| Compound | Space group | Case | Theory | Remark | Result | lab value |
|---|---|---|---|---|---|---|
| Ge<sub>2</sub>Si<sub>3</sub> | R3m | - | PET-MAD-S 1.6 (machine-learned potential) | without LO-TO splitting | top optical phonon 490 cm-1 | - |
| Ga4PSb3 | R3m | on the lattice of Ga4PAs3 | PBEsol | - | density of states within about 0.2 eV of the Fermi level 0.058 states/eV per atom | - |
| CdZn<sub>3</sub>O<sub>4</sub> | R3m | (11-20) plane strained biaxially by -0.8% | TASK | - | calculated smallest direct gap 1.299 eV | CdZn3O4 (alloy, P63mc): band gap = 2.46 eV (film, near-band-edge luminescence) |
| CsYSTe | R3m | - | HSE06 | - | calculated band gap 1.96 eV | - |
| YSc<sub>3</sub>O<sub>8</sub> | Cm | - | r²SCAN | - | static permittivity 12.8 | - |
| MgYSiGe<sub>2</sub> | P3m1 | - | HSE06 | - | density of states within about 0.2 eV of the Fermi level 0.255 states/eV per atom; elastic constant C11 75.01 GPa; elastic constant C12 88.12 GPa; elastic constant C13 40.48 GPa; elastic constant C33 109.2 GPa; elastic constant C44 40.62 GPa | - |
| AgCuGa<sub>2</sub>Te<sub>3</sub>S | Cm | (001) plane strained biaxially by -1.5% | PET-MAD-S 1.6+D3(BJ) (machine-learned potential) | - | energy relative to the unstrained cell 2.227 meV/atom; mean in-plane stress, positive in tension -0.924 GPa | - |
| ZrSSe | P2<sub>1</sub>/m | - | GW (G₀W₀@PBE) | - | calculated smallest direct gap 1.540 eV | - |
| In<sub>2</sub>BiSbS<sub>6</sub> | Pmn2<sub>1</sub> | - | TASK | - | calculated band gap 2.44 eV | - |
| B2PSb | R3m | +1.5% biaxial strain in the (11-20) plane | HSE06 | - | calculated smallest direct gap 2.054 eV | - |
| ScTiAl4 | F-43m | - | PET-OMat-S (machine-learned potential) | - | energy of formation -0.40 eV/atom | - |
| HgZn<sub>3</sub>S<sub>2</sub>Se<sub>2</sub> | Amm2 | - | HSE06 | - | calculated smallest direct gap 1.579 eV | - |
| ScAuTe<sub>3</sub> | Cmc2<sub>1</sub> | - | r2SCAN+rVV10 | - | volume 27.7 Å³/atom | - |
| Y<sub>2</sub>SiTe | C2/m | - | PBEsol | - | volume 26.1 Å³/atom | - |
| WRu3Si4 | R3 | on the lattice of WRu3Ge4 | SevenNet-l3i5 (machine-learned potential) | without LO-TO splitting | top optical phonon 412 cm-1 | - |
| TaW<sub>2</sub>Mo | Immm | under 4 GPa pressure | PBEsol | - | lowest optical phonon at the zone centre (negative if imaginary) 155.0 cm⁻¹ | - |
| NaBiS<sub>2</sub> | R-3m | - | WC | - | calculated smallest direct gap 1.643 eV | NaBiS2 (alloy, Fm-3m): band gap = 1.4 eV (nanostructure, optical absorption) |
| Si | P-62m | - | LDA | - | density of states within about 0.2 eV of the Fermi level 0.436 states/eV per atom | - |
| BaSrMg4 | F-43m | - | mBEEF | - | calculated band gap 0.00 eV | - |
| Ta4GeC2P | P-6m2 | - | r²SCAN | - | resistivity from phonons at 300 K (in the basal plane) 22.45 μΩ cm; resistivity from phonons at 300 K (along c) 20.42 μΩ cm; electron-phonon coupling constant λ 0.379; electrons' mean free path at 300 K 8.868 nm | - |
| HfZrGe | P4/nmm | - | PBEsol | - | bulk modulus 128 GPa | - |
| SrGaInS<sub>4</sub> | P4/nbm | - | HSE06 | - | energy of formation -1.19 eV/atom | - |
| YAgO<sub>2</sub> | P6<sub>3</sub>/mmc | - | PBEsol | - | static permittivity 10.6 | - |
| PbP<sub>2</sub>Te<sub>4</sub> | R-3m | fixed PbAs<sub>2</sub>Te<sub>4</sub> cell | MS-B86bl | - | calculated band gap 0.24 eV | - |
| Ca<sub>2</sub>HgCuP<sub>2</sub> | P-6m2 | - | vdW-DF2 | doubtful: it relaxed to a cell whose proportions differ from the given one's by over 8% | energy of formation -0.52 eV/atom | - |
| B3P2Sb | P3m1 | -1% biaxial strain in the (0001) plane | PET-OMat-S (machine-learned potential) | - | mean lattice thermal conductivity at 300 K 124.6 W/(m K); lattice thermal conductivity across the c axis at 300 K 154.8 W/(m K); lattice thermal conductivity along the c axis at 300 K 64.30 W/(m K); mean lattice thermal conductivity at 300 K with a single isotope of each element 140.8 W/(m K) | - |
| TiN | - | (111) plane strained biaxially by +2.4% | HSE06 | - | volume 9.6 Å³/atom | unstrained TiN (Fm-3m): volume = 9.49 Å³/atom (diffraction) |
| beta-Sn | I41/amd | +0.8% biaxial strain in the (100) plane | MACE-MPA-0 (machine-learned potential) | without LO-TO splitting | top optical phonon 109 cm-1 | unstrained Sn (β-Sn, I41/amd): highest zone-centre phonon = 132.5 cm⁻¹ (Γ5 mode, neutron scattering) |
| Sr<sub>2</sub>PtZn | R3m | - | PET-OMat-S (machine-learned potential) | - | bulk modulus 34 GPa | - |
| Mg<sub>3</sub>Mn<sub>2</sub>HgTe<sub>6</sub> | P3m1 | - | PBEsol+SOC | not the ground state | net moment 0.83 μB/atom | - |
| Ca<sub>2</sub>Ag<sub>3</sub>Au | R-3m | fixed Ca<sub>2</sub>Pd<sub>3</sub>Au cell | vdW-DF-C09 | - | density of states within about 0.2 eV of the Fermi level 0.605 states/eV per atom | - |
| AlGaSTe<sub>2</sub> | Cc | - | PBEsol | - | static permittivity 11.4 | - |